Task: estimate the r²SCAN result for Pd₂Be (#139).
Answer: V/N 12.4 Å³/atom

Task: estimate the r2SCAN+rVV10 result for K₃Ba₂NpS₆ (#12).
Answer: V/N 29.9 Å³/atom

Q: What does r2SCAN+rVV10 give for C₁₈H₃₂CdN₆O₆S₂ (#2)?
A: The V/N is 8.5 Å³/atom.

Q: What does r2SCAN+rVV10 give for LiHgOCl (#51)?
A: The V/N is 17.9 Å³/atom.

Task: estimate the r2SCAN+U result for Ca₃Y₉Al₁₈CrSiO₄₈ (#1).
Answer: V/N 10.8 Å³/atom

Q: What does r²SCAN give for LaCo₂Sb₂ (#129)?
A: The V/N is 19.9 Å³/atom.

Q: What does r2SCAN+rVV10 give for MnFe₂Te₃ (#11)?
A: The V/N is 24.7 Å³/atom.

Experiment gives SrZn2Sb2 (P-3m1) a volume of 27.06 Å³/atom (diffraction).
Task: estimate the r2SCAN+rVV10 result for SrZn₂Sb₂ (#38).
Answer: V/N 27.2 Å³/atom

Task: estimate the r2SCAN+U+rVV10 result for Ag₅CuBr₁₂ (#2).
Answer: V/N 27.4 Å³/atom

Task: estimate the r²SCAN result for Nb₄Cu₃ (#191).
Answer: V/N 15.2 Å³/atom

Task: estimate the r²SCAN result for HfVCo (#74).
Answer: V/N 14.6 Å³/atom

Q: What does r²SCAN give for Ca₃In₄Ge₂ (#189)?
A: The V/N is 25.3 Å³/atom.